Computed values

PBE gives orthorhombic TiNbSi4 [F222, orthorhombic] an a of 4.822 angstrom, a lattice constant b of 8.337 angstrom, a c-axis lattice parameter of 8.631 angstrom, a density of 4.845 g/cm^3, an average nearest-neighbor distance of 2.551 angstrom and an average nearest-neighbor distance around Nb (CN = 10) of 2.707 angstrom. PBEsol gives the (100) surface of CoAl6 [C2/m] (4.3 Å film) a density of electronic states g(E) within roughly 0.2 eV on either side of the Fermi level of 0.674 states/eV per atom. WC predicts that trigonal AlBNP [P3m1, trigonal] (remark: doubtful: it includes the strain energy of another functional's geometry) has a ΔE_f of -0.80 eV/atom. PBEsol gives the (100) surface of BaSn [Cmcm] (10.7 Å film) a calculated bandgap of 0.00 eV. r2SCAN gives hexagonal MoN (11-20) [P6_3/mmc, hexagonal] (7.1-Å-thick slab) a work function Φ of 4.23 eV. In the lab, MoN (phase not stated) shows a work function of 5.33 eV (capacitor top electrode material). rev-vdW-DF2 gives the (001) surface of KSbSe2 [P2/c] (12.5 Å film) a calculated bandgap of 1.05 eV. PBE+D3(BJ) predicts that trigonal ordered GaTe0.25Se0.375S0.375 [P3m1, trigonal] has an a of 3.791 angstrom and a c-axis lattice parameter of 31.70 angstrom. HSE06@PBE predicts that a sheet of In3GaSe4 [P21/m] (1 layer) (remark: doubtful) has an E_vac − E_VBM of 6.45 eV. PBE predicts that Sr4As2O [I4/mmm] (remark: doubtful: it includes the strain energy of another functional's geometry) has a ΔE_f of -1.58 eV/atom. PBE predicts that hexagonal PtAg [P-6m2, hexagonal] has an a of 2.811 angstrom, a c-axis lattice parameter of 4.808 angstrom, a density of 15.29 g/cm^3, an average nearest-neighbor distance of 2.811 angstrom and an average nearest-neighbor distance around Pt (CN = 12) of 2.856 angstrom. PBEsol gives the (001) surface of PtGe2 [Pnnm] (7.3 Å film) a specific surface energy of 1.22 J m-2. PBEsol predicts that a thin (001)-oriented layer of CoFe (t_film ≈ 8 Å, surface ∥ parent {110}_cubic) has an a of 2.792 angstrom, a lattice constant b of 3.949 angstrom, an average nearest-neighbor distance of 2.378 angstrom and a vertical distance between the top and bottom atoms of 6.010 angstrom. PBE predicts that an ultrathin sheet of Sn4PbGe3Se8 (remark: doubtful) has an electron affinity (EA) of 3.42 eV. PBE gives an O_i (q = 0) center in trigonal Cu2Al3 [P-3m1, trigonal] (simulation box of 30 atoms) a max. displacement of host atoms of 0.424 angstrom. PBE predicts that rhombohedral TaCu (11-20) [R-3m, rhombohedral] (9.7-Å-thick slab) (remark: doubtful: it includes the strain energy of another functional's geometry) has a specific surface energy of 1.88 J m-2. PBE gives the (11-20) surface of InGaAs2 [P3m1] (4.2 Å film) a calculated smallest direct gap of 1.758 eV. In experiments on bulk Ga0.5In0.5As (alloy, F-43m), the band gap is 0.75 eV. RPBE predicts that C substituting for N (next to 4 Ga) in InGa2N3 [I-4m2] (under +2% of biaxial strain in the (001) plane (on the ordered crystal's own axes), 6.67% C) (remark: doubtful: the moment doesn't fit the electron count, so bands are partly filled on this k-mesh) has a total magnetization of the cell of 0.858 μ_B and a maximum spin magnetic moment on a single atom of 0.120 μ_B. SevenNet-l3i5 (machine-learned potential) gives orthorhombic PtCu4 [Immm, orthorhombic] a V/N of 12.6 A^3/atom. PBE predicts that LaCeB4C4 [P4/m] (remark: doubtful: the cells may be in different spin or electronic states, so their differences needn't come from the stated change) has a density of electronic states g(E) within roughly 0.4 eV on either side of the Fermi level of 0.658 states/eV per atom and a mixing energy relative to CeB2C2 and LaB2C2 in the P4/mbm structure of 8.223 meV/atom. PBE predicts that a V_Ba (q = 0) center in monoclinic BaS2 [C2/c, monoclinic] (24-atom supercell, S-rich conditions) has a formation enthalpy of 1.91 eV. LAK gives tetragonal Ti2CN [I4_1/amd, tetragonal] a density of electronic states g(E) within roughly 0.4 eV on either side of the Fermi level of 0.283 states/eV per atom. PBE gives an Ag_Cu center in tetragonal NiCuAl2 [P4/mmm, tetragonal] (25% Ag doping) a density of electronic states g(E) within roughly 0.4 eV on either side of the Fermi level of 0.246 states/eV per atom. PBE predicts that rhombohedral ordered Hg0.5Zn0.5Se0.5Te0.25S0.25 (11-20) [R3m, rhombohedral] (8.6-Å-thick slab) has an E_vac − E_VBM of 5.51 eV. PET-OMAD-S (machine-learned potential) predicts that an In_Sn center (3-fold site) in rhombohedral Sn2CGe [R3m, rhombohedral] (substitution level 1/14) has a substitution energy E_sub of -0.14 eV. r2SCAN predicts that a neutral Al-on-Ni antisite (9-fold site) in YNiAl [P-62m] (27-atom cell) has a density of electronic states g(E) within roughly 0.4 eV on either side of the Fermi level of 0.640 states/eV per atom. PBE+D3 gives a N_C center (site 4 of 4) in rhombohedral SnSi5C6 [R3, rhombohedral] (substitution level 1/12) (remark: doubtful: it includes the strain energy of another functional's geometry) a substitution energy E_sub of 0.66 eV. PBEsol predicts that a N_O center (site 6 of 8) in triclinic SiO2 [P1, triclinic] (substitution level 1/16) has a substitution energy E_sub of 5.26 eV. PBE gives tetragonal TiCo [P4/mmm, tetragonal] a K_0 of 166 GPa. In experiments on TiCo (Pm-3m), the bulk modulus is 154 GPa. PBEsol predicts that monoclinic ordered Ta0.5Nb0.5AsP [Cm, monoclinic] has a V/N of 16.6 A^3/atom. PBEsol gives a thin (0001)-oriented layer of AuAg3 (thickness ≈ 7 Å, In substituted for the outermost Ag) a work function Φ of 4.09 eV. PBE+D3(BJ) predicts that an ultrathin sheet of monoclinic TiSn2S6 [C2/m, monoclinic] (1-layer) has a ΔE_f of -0.68 eV/atom. HSEsol predicts that a F_O center (next to 3 V) in monoclinic Al3V3C4O4 [Pm, monoclinic] (25% F doping) has a total magnetization of the cell of 3.33 μ_B and a maximum spin magnetic moment on a single atom of 1.431 μ_B.